Q: What does r2SCAN+U give for Li5VSi2O8 (P21) (remark: the magnetic order is undecided)?
A: The largest site-resolved magnetic moment is 1.46 Bohr magnetons, the magnetisation μ$_{0M}$ is 0.14 T and the min(E$_{non}$-FM) − E$_{FM}$ is 0.0 meV per magnetic atom.

Q: What does HSE06 give for Mg3 Ni1 O4 (Pm$\bar{3}$m)?
A: The largest site-resolved magnetic moment is 1.67 Bohr magnetons, the magnetisation μ$_{0M}$ is 0.00 T and the min(E$_{non}$-FM) − E$_{FM}$ is -135 meV per magnetic atom.

Q: What does r2SCAN give for La2NiPtO6 (P21/c)?
A: The largest site-resolved magnetic moment is 1.58 Bohr magnetons, the magnetisation μ$_{0M}$ is 0.00 T and the min(E$_{non}$-FM) − E$_{FM}$ is -6 meV per magnetic atom.

Q: What does r2SCAN give for Co1 Fe5 (P$\bar{3}$m1)?
A: The largest site-resolved magnetic moment is 2.86 Bohr magnetons, the magnetisation μ$_{0M}$ is 2.53 T, the absolute value of the spin polarization at E$_F$ is 61 % and the min(E$_{non}$-FM) − E$_{FM}$ is 238 meV per magnetic atom.

Q: What does r2SCAN give for Al2 O5 V1 (Cmcm) (remark: the magnetic order is undecided)?
A: The largest site-resolved magnetic moment is 0.77 Bohr magnetons and the min(E$_{non}$-FM) − E$_{FM}$ is 1 meV per magnetic atom.

Q: What does r2SCAN+rVV10 give for Sc2NiAs (P21/m) (remark: the magnetic order is undecided)?
A: The largest site-resolved magnetic moment is 0.12 Bohr magnetons, the magnetisation μ$_{0M}$ is 0.00 T, the absolute value of the spin polarization at E$_F$ is 0.00 % and the min(E$_{non}$-FM) − E$_{FM}$ is -5 meV per magnetic atom.

Task: estimate the r2SCAN result for In3CrO6 (Ia-3).
Answer: largest site-resolved magnetic moment 2.49 Bohr magnetons, magnetisation μ$_{0M}$ 0.00 T and min(E$_{non}$-FM) − E$_{FM}$ -3 meV per magnetic atom

Task: estimate the r2SCAN+U result for Fe7 O15 Ti3 (P$\bar{1}$) (remark: the magnetic order is undecided).
Answer: largest site-resolved magnetic moment 3.90 Bohr magnetons, magnetisation μ$_{0M}$ 0.18 T and min(E$_{non}$-FM) − E$_{FM}$ -143 meV per magnetic atom

Task: estimate the r2SCAN result for MnPd7 (Fm-3m).
Answer: largest site-resolved magnetic moment 4.27 Bohr magnetons, magnetisation μ$_{0M}$ 0.63 T and min(E$_{non}$-FM) − E$_{FM}$ 28 meV per magnetic atom

Q: What does r2SCAN+rVV10 give for alpha-CoI2 (P-3m1)?
A: The largest site-resolved magnetic moment is 2.50 Bohr magnetons, the magnetisation μ$_{0M}$ is 0.00 T and the min(E$_{non}$-FM) − E$_{FM}$ is -10 meV per magnetic atom.

Q: What does r2SCAN+U+rVV10 give for Cu3 Mn4 O12 Sr1 (Im$\bar{3}$)?
A: The largest site-resolved magnetic moment is 2.59 Bohr magnetons, the magnetisation μ$_{0M}$ is 0.56 T and the min(E$_{non}$-FM) − E$_{FM}$ is -63 meV per magnetic atom.

Task: estimate the r2SCAN+U result for F6 Ni1 Pb1 (R$\bar{3}$).
Answer: largest site-resolved magnetic moment 1.75 Bohr magnetons, magnetisation μ$_{0M}$ 0.00 T and min(E$_{non}$-FM) − E$_{FM}$ -3 meV per magnetic atom

Q: What does r2SCAN+rVV10 give for B2 Ni1 Ti2 (Cmmm) (remark: the magnetic order is undecided)?
A: The largest site-resolved magnetic moment is 0.23 Bohr magnetons, the magnetisation μ$_{0M}$ is 0.00 T, the absolute value of the spin polarization at E$_F$ is 0.00 % and the min(E$_{non}$-FM) − E$_{FM}$ is -3 meV per magnetic atom.

Task: estimate the r2SCAN result for VCo4Be3 (R-3m) (remark: the magnetic order is undecided).
Answer: largest site-resolved magnetic moment 0.27 Bohr magnetons, magnetisation μ$_{0M}$ 0.00 T, absolute value of the spin polarization at E$_F$ 0.00 % and min(E$_{non}$-FM) − E$_{FM}$ 0.0 meV per magnetic atom

Q: What does r2SCAN+U give for Co1 Mg1 O2 (P4/mmm)?
A: The largest site-resolved magnetic moment is 2.57 Bohr magnetons, the magnetisation μ$_{0M}$ is 0.00 T and the min(E$_{non}$-FM) − E$_{FM}$ is -89 meV per magnetic atom.

Task: estimate the r2SCAN result for Ni1 Ti3 Zn2 (P4mm) (remark: the magnetic order is undecided).
Answer: largest site-resolved magnetic moment 0.32 Bohr magnetons, magnetisation μ$_{0M}$ 0.00 T, absolute value of the spin polarization at E$_F$ 0.00 % and min(E$_{non}$-FM) − E$_{FM}$ -1 meV per magnetic atom

Task: estimate the r2SCAN result for Ba3 Ni1 O4 (R3c) (remark: the magnetic order is undecided).
Answer: largest site-resolved magnetic moment 1.36 Bohr magnetons, magnetisation μ$_{0M}$ 0.16 T and min(E$_{non}$-FM) − E$_{FM}$ 0.0 meV per magnetic atom

Q: What does r2SCAN+U give for Nb1 Ni1 O3 (P$\bar{1}$)?
A: The largest site-resolved magnetic moment is 1.67 Bohr magnetons, the magnetisation μ$_{0M}$ is 0.00 T and the min(E$_{non}$-FM) − E$_{FM}$ is -9 meV per magnetic atom.

Q: What does r2SCAN give for Co2 Fe7 (P$\bar{3}$m1)?
A: The largest site-resolved magnetic moment is 2.89 Bohr magnetons, the magnetisation μ$_{0M}$ is 2.49 T, the absolute value of the spin polarization at E$_F$ is 23 % and the min(E$_{non}$-FM) − E$_{FM}$ is 150 meV per magnetic atom.

Q: What does r2SCAN give for Mn4Ta2O9 (P-3c1)?
A: The largest site-resolved magnetic moment is 4.14 Bohr magnetons, the magnetisation μ$_{0M}$ is 0.00 T and the min(E$_{non}$-FM) − E$_{FM}$ is -65 meV per magnetic atom.
As measured, it has an ordered moment of 4.8 μB (trigonal corundum-derived, for Mn, 1 K, powder neutron diffraction).

Q: What does r2SCAN give for Co1 Tc1 Zr2 (Fm$\bar{3}$m)?
A: The largest site-resolved magnetic moment is 1.37 Bohr magnetons, the magnetisation μ$_{0M}$ is 0.00 T, the absolute value of the spin polarization at E$_F$ is 0.00 % and the min(E$_{non}$-FM) − E$_{FM}$ is -62 meV per magnetic atom.

Task: estimate the r2SCAN result for Al1 Co1 Fe6 (R$\bar{3}$m).
Answer: largest site-resolved magnetic moment 2.83 Bohr magnetons, magnetisation μ$_{0M}$ 2.11 T, absolute value of the spin polarization at E$_F$ 34 % and min(E$_{non}$-FM) − E$_{FM}$ 163 meV per magnetic atom

Q: What does r2SCAN+U+rVV10 give for B2 Cr1 In1 O6 (R$\bar{3}$) (remark: the magnetic order is undecided)?
A: The largest site-resolved magnetic moment is 2.46 Bohr magnetons, the magnetisation μ$_{0M}$ is 0.37 T and the min(E$_{non}$-FM) − E$_{FM}$ is 0.0 meV per magnetic atom.

Task: estimate the r2SCAN+rVV10 result for Gd2ReC2 (Pnma).
Answer: largest site-resolved magnetic moment 7.04 Bohr magnetons, magnetisation μ$_{0M}$ 0.00 T, absolute value of the spin polarization at E$_F$ 0.00 % and min(E$_{non}$-FM) − E$_{FM}$ -14 meV per magnetic atom